First-principles data

Formula & Symmetry & Case & Method & Remark & Result & measured \\
\hline
Li3Mn2(P2O7)2 & P1 & - & DFT-r2SCAN & - & B$_{0}$ 72 GPa & - \\
tetragonal Ni$_{5}$SbTe$_{2}$ & I4/mmm & - & r2SCAN+rVV10 & - & mass per unit volume 8.25 g/cc; energy relative to the most stable decomposition products -9 meV per atom; atomization energy per atom 4.20 eV atom⁻¹; N(E$_{F}$) 0.64 per eV per atom & - \\
monoclinic monocalcium aluminate & P2$_{1}$/m & temperature: 300 & Boltzmann equation in PET-MAD, on a structure that the potential relaxed and DFT didn't & - & coherence fraction κ$_{C}$/κ$_{L}$ at room temperature (MLIP, BTE) 4.09 %; Γ$_{4ph}$/Γ$_{total}$ of heat-carrying modes (300 K, BTE, ML potential) 3.0 %; Λ$_{50}$ at room temperature (phonon BTE, MLIP) 27.0 nm; MLIP lattice thermal conductivity in the a direction at room temperature from the phonon BTE 18.91 W m-1 K-1; b-axis lattice thermal conductivity at room temperature (machine-learned interatomic potential, phonon BTE) 13.72 W m-1 K-1; lattice thermal conductivity κ$_{L}$ in the c direction at room temperature from the phonon BTE with a machine learning interatomic potential 9.32 W m-1 K-1 & - \\
monoclinic ordered Ta$_{0.5}$Nb$_{0.5}$O$_{2}$ & C2/m & - & Boltzmann equation in r2SCAN & - & proportion of κ$_{L}$ due to wave-like phonon tunnelling at room temperature (Boltzmann equation, r2SCAN) 1.88 %; max-to-min anisotropy ratio of the phonon thermal conductivity at room temperature from r²SCAN BTE calculations 1.65; minimum principal component of κ$_{ph}$(300 K) from the BTE at the r²SCAN level 8.97 W m-1 K-1; average relative linewidth ⟨Γ/ω⟩ at room temperature from the r2SCAN phonon Boltzmann equation 1.14 %; average lattice thermal conductivity at room temperature from the Boltzmann transport equation with r2SCAN 11.29 W m-1 K-1 & - \\
monoclinic Ge$_{2}$TeS$_{2}$ & Cc & start: r²SCAN & G0W0@r2SCAN & - & smallest direct quasiparticle gap from G0W0 on top of r2SCAN 2.59 eV; minimum direct gap minus fundamental gap from G0W0 on top of r2SCAN 0.31 eV & - \\
InGa3Te4 & P63mc & - & AMSET without the carriers' screening of phonons (r2SCAN's bands fitted to HSE06's, with spin-orbit coupling) & - & POP share of the total electron scattering rate at 600 K (pure crystal) 90 %; n-type power factor anisotropy at 600 K (AMSET, best-axis peak over worst-axis value at the same doping) 3.4; (S²σ)_max along the best-performing axis (n-type, T = 600 K, AMSET) 27.8 μW/(cm K²); electrical conductivity at an electron concentration of 10¹⁹ cm⁻³ and 600 K (AMSET) 120 S/cm; electron drift mobility μ computed using AMSET at a carrier density of 10¹⁹ cm⁻³ and 600 K 75 cm²/(V s) & - \\
orthorhombic Zn$_{3}$Ti$_{2}$O$_{7}$ (zinc titanium oxide) & Cmc2$_{1}$ & (001) facet & DFT-r2SCAN & - & surface formation energy 1.25 J m⁻² & - \\
tetragonal zinc thiogallate(001) surface & P-42m & - & DFT-r2SCAN & - & surface formation energy 0.61 J m⁻² & - \\
hexagonal Sr$_{3}$BO$_{3}$As & P6$_{3}$/mmc & temperature: 300, mass of: Sr, mass: 137.3 & Boltzmann equation in r2SCAN, with Sr's mass set to 137.3 & - & off-diagonal share of the phonon thermal conductivity at room temperature from r2SCAN Boltzmann transport with one atomic species assigned a different mass 4.93 %; four-phonon contribution to the total scattering rate of heat-carrying phonons at room temperature with one element's mass modified (BTE, r2SCAN) 7.5 %; mean free path Λ$_{50}$ at which the normalized cumulative κ$_{lat}$ reaches 0.5 (r²SCAN BTE, one element's mass modified, T = 300 K) 29.8 nm; a-axis lattice thermal conductivity κ$_{lat}$ at room temperature with mass substitution on one element (r2SCAN, phonon BTE) 2.75 W m-1 K-1; b-axis lattice thermal conductivity at room temperature (BTE, r2SCAN) with the atomic mass of one element changed 2.75 W m-1 K-1; c-axis lattice thermal conductivity at room temperature from the Boltzmann transport equation in r2SCAN with the atomic mass of one element altered 2.37 W m-1 K-1 & - \\
Mg2CdO3 & Immm & - & G0W0@r2SCAN & - & onset energy of fast electron-initiated impact ionization (G0W0) 12.17 eV; calculated G₀W₀ bandgap E$_{g}$ entering the impact ionisation rates 4.09 eV; onset energy of fast impact ionization for holes (G0W0) 17.5 eV; G0W0 quasiparticle lifetime of electrons 15 eV above the conduction band minimum 3.51 fs & - \\
orthorhombic yttrium orthoaluminate & Pnma & - & DFT-r2SCAN & - & high-frequency dielectric constant 3.84; minimum optical phonon frequency at q = 0 130 1/cm; highest optical phonon frequency for q → 0 including the nonanalytic term 762 1/cm & electronic permittivity = 3.677 (orthorhombic distorted perovskite (Pbnm), single crystal, along a, 300 K, spectroscopic ellipsometry) \\
hexagonal HgWN$_{2}$ (mercury tungsten nitride) & P6$_{3}$/mmc & - & DFT-r2SCAN & - & mass per unit volume 13.18 g/cc; energy relative to the most stable decomposition products 465 meV per atom; atomization energy per atom 4.39 eV atom⁻¹; N(E$_{F}$) 0.38 per eV per atom & - \\
orthorhombic ScAlGe (scandium aluminum germanide) & Cmcm & - & isotropic Eliashberg theory in r2SCAN & - & isotropic Eliashberg T$_{c}$ 0.0 K & - \\
cubic LiTiO$_{2}$ (lithium titanium oxide) & Fd-3m & - & r2SCAN, for the best-conducting or the mean polarisation & above a zero of ε1 at 0.38 eV that is too damped to count & lowest plasmon excitation energy (polarization-averaged or polarized along the best-conducting direction) 2.18 eV & - \\
wolframite-type indium vanadate & P2/c & - & DFT-r2SCAN & - & magnetic moment per atom 0.00 Bohr magnetons per atom & - \\
cubic perovskite strontium germanate & - & - & DFT-HSE06 & - & calculated minimum vertical gap between the valence and conduction bands 2.80 eV; bandgap calculated with spin–orbit coupling (SOC) 2.08 eV; mass per unit volume 6.32 g/cc; energy relative to the most stable decomposition products 123 meV per atom & smallest direct gap = 3.5 eV (cubic perovskite), band gap = 2.8 eV (cubic perovskite); SrGeO3 (triclinic, P-1): density = 4.47 g/cm³ (direct density measurement) \\
hexagonal Laves phase Cr$_{2}$Hf & - & - & DFT-r2SCAN & - & magnetic moment per atom 0.00 Bohr magnetons per atom & - \\
tetragonal AgCd$_{2}$InSe$_{4}$ (silver cadmium indium selenide) & I-42m & - & DFT-HSE06 & - & calculated energy band gap 1.17 eV & - \\
rhombohedral Sb$_{2}$TeBr & R-3m & - & HSEsol & - & calculated minimum vertical gap between the valence and conduction bands 0.19 eV; bandgap calculated with spin–orbit coupling (SOC) 0.00 eV; mass per unit volume 5.78 g/cc; energy relative to the most stable decomposition products 23 meV per atom & - \\
YCu3Ru4O12 & Im-3 & - & DFT-r2SCAN & - & mass per unit volume 7.10 g/cc; energy relative to the most stable decomposition products 51 meV per atom; atomization energy per atom 5.11 eV atom⁻¹; N(E$_{F}$) 0.39 per eV per atom & - \\
Sr3W2O9 & C2/c & - & r2SCANh & without LO-TO splitting & highest optical phonon frequency at Γ 914 1/cm & - \\
tetragonal Zn$_{2}$GeSe$_{4}$ & I-42m & - & a thermal average over PBEsol's bands (fitted to HSE06's, with spin-orbit coupling) & - & hole conductivity effective mass (HSE06 bands) 0.914 m0 & - \\
tetragonal PbZrO$_{4}$ (lead zirconium oxide) & I4$_{1}$/a & - & PBE0 & without LO-TO splitting & highest optical phonon frequency at Γ 687 1/cm & - \\
monoclinic ScIrO$_{4}$ (scandium iridium oxide) & P2$_{1}$/c & - & DFT-r2SCAN & - & mass per unit volume 7.46 g/cc; energy relative to the most stable decomposition products 29 meV per atom; atomization energy per atom 5.81 eV atom⁻¹ & - \\